NbPt$_{2}$Al$_{3}$ in No. 123 by PET-OMat-S (machine-learned potential) -> polycrystalline shear modulus in the Voigt-Reuss-Hill approximation 46.01 GPa, isotropic Young's modulus in the Voigt–Reuss–Hill (VRH) scheme 126.2 GPa, elastic modulus C$_{11}$ 216.1 GPa, elastic modulus C$_{12}$ 123.6 GPa, elastic modulus C$_{13}$ 153.7 GPa, elastic modulus C$_{33}$ 184.8 GPa
C$_{24}$H$_{20}$Si in No. 114 by r2SCAN+D3(BJ)-ATM -> theoretical E$_{g}$^dir 4.370 eV
BaSr$_{3}$Zr$_{4}$O$_{12}$ in No. 38 by HSE06 hybrid DFT -> theoretical E$_{g}$^dir 4.976 eV
Ta$_{6}$HfRu in No. 139 by PET-MAD-S 1.6 (machine-learned potential) -> polycrystalline shear modulus in the Voigt-Reuss-Hill approximation 60.05 GPa, isotropic Young's modulus in the Voigt–Reuss–Hill (VRH) scheme 160.4 GPa, elastic modulus C$_{11}$ 249.2 GPa, elastic modulus C$_{12}$ 114.3 GPa, elastic modulus C$_{13}$ 127.5 GPa, elastic modulus C$_{33}$ 228.3 GPa
C$_{10}$H$_{14}$O$_{4}$Pt in No. 2 by MVS -> theoretical E$_{g}$^dir 2.940 eV
InAl$_{4}$AsPSb$_{3}$ in No. 1, P1 order with 60% unlike pairs by HSE06 hybrid DFT -> volume 26.9 Å^3/atom
Nb3Cr in P4/mmm by DFT (PBEsol) -> longitudinal sound speed in the polycrystalline material 5.364 km s⁻¹, transverse sound velocity v$_{t}$ of the polycrystalline aggregate 2.099 km s⁻¹, Θ$_{D}$ (elastic) 281.6 K
Zr$_{5}$TiGa$_{2}$C$_{2}$ in No. 38 by MACE-MPA-0 (machine-learned potential) -> formation energy per atom -0.69 eV per atom
MnB$_{4}$ in No. 71 by r2SCAN meta-GGA -> volume 7.3 Å^3/atom; vs observed: MnB4 (C2/m): volume = 7.33 Å³/atom (diffraction)
In4PSb3 in I-42m by PET-OMAD-S (machine-learned potential) -> volume 32.0 Å^3/atom
Co$_{6}$SnO$_{8}$ in No. 139 by r2SCAN meta-GGA -> net magnetic moment μ 0.00 μB per atom
monoclinic GdNbO$_{4}$ by DFT (PBEsol) -> shortest bond length from O to its first coordination sphere 1.854 Å, distance from oxygen to the furthest atom in its first coordination sphere 1.927 Å
Np2Pd2In in P4/mbm by r2SCAN+SOC (remark: not the ground state) -> near-Fermi-level density of states (DOS, window half-width ≈ 0.2 eV) 1.053 states/eV per atom, largest local spin magnetic moment μ$_{spin}$ 3.579 μ_B, maximum magnitude of the site-projected orbital moment 1.490 μ_B
Cs6OSe2 in P-3m1 by DFT (PBEsol) (remark: doubtful) -> m$_{h}$* (harmonic average over directions) 1.330 m_0
SrRuTeO$_{6}$ in No. 149 by N12 -> incompressibility 102 GPa
Y$_{2}$Mo$_{2}$C$_{3}$ in No. 12 by BEEF-vdW -> volume 14.9 Å^3/atom
MnNiF$_{6}$ in No. 148 by r2SCAN meta-GGA -> volume 11.4 Å^3/atom
Ni$_{3}$Mg in No. 139, on the lattice of Pd3Mg by DFT (PBEsol) -> average v$_{F}$ 1.677 10⁵ m/s, spin polarization around the Fermi energy -67.48 %, largest local spin magnetic moment μ$_{spin}$ 0.556 μ_B
Rb2MgCdF6 in Fm-3m, -1% biaxial strain in the (001) plane by WC -> theoretical band gap 5.00 eV
C$_{4}$H$_{12}$Cl$_{2}$CoN$_{20}$ in No. 104, at 16 GPa by HSE06 hybrid DFT -> volume 7.7 Å^3/atom; vs observed: C4H12Cl2CoN20 (P4nc) at ambient pressure: volume = 10.23 Å³/atom (153 K, diffraction)
Mn2FeGaN in P4/mmm by WC -> net magnetic moment μ 1.49 μB per atom
Zr$_{2}$Sn$_{2}$FeCo in No. 90 by PET-OMat-S (machine-learned potential) -> incompressibility 110 GPa
Sb$_{4}$TeSe$_{3}$Cl$_{4}$ in No. 156, -2.4% biaxial strain in the (0001) plane by HSE06+D3 -> strain component in the direction normal to (0001) 2.029 %
RuTi$_{2}$O$_{6}$ in No. 149, -0.75% biaxial strain in the (0001) plane by HSE06 hybrid DFT -> theoretical band gap 0.00 eV
Sc$_{2}$HfZr$_{3}$Zn$_{6}$ in No. 107, +2% biaxial strain in the (001) plane by r2SCAN meta-GGA -> volume 18.5 Å^3/atom
C10H5Cl2NO2 in P-1, at 2 GPa by DFT-LDA (remark: doubtful) -> m$_{h}$* (harmonic average over directions) 4.435 m_0
LaNiO$_{2}$ in No. 166 by DFT (PBEsol) -> volume 17.5 Å^3/atom
AsSb in No. 186 by vdW-DF3-opt1 -> theoretical band gap 0.00 eV; vs observed: AsSb (R3m): band gap = 0 eV (metallic, no gap)
Tb$_{3}$Ga$_{5}$O$_{12}$ garnet by r2SCANh -> theoretical band gap 2.52 eV
Mn3Fe2IrSi6 in C2/m by SevenNet-0 (machine-learned potential) (remark: without LO-TO splitting) -> top zone-centre optical mode 363 cm⁻¹
Sr$_{2}$InBi$_{5}$ in No. 65 by PET-MAD-S 1.6 (machine-learned potential) -> volume 31.7 Å^3/atom
Mg$_{3}$AlB$_{8}$ in No. 191 by r2SCAN meta-GGA -> near-Fermi-level density of states (DOS, window half-width ≈ 0.4 eV) 0.173 states/eV per atom